Simulation summary

1. Cs2CdSnI6 (Fm-3m): BEEF-vdW isotropic Poisson ratio (VRH) 0.303, longitudinal sound speed in the polycrystalline material 2.453 km/s, speed of sound (shear waves, polycrystal) 1.304 km/s, Debye characteristic temperature from elastic data 119.1 K
2. Cu₂SiS₃ (Cmc2₁): mTASK theoretical min. direct gap 2.365 eV [observed: Cu2SiS3 (Cc): band gap = 2.56 eV (powder)]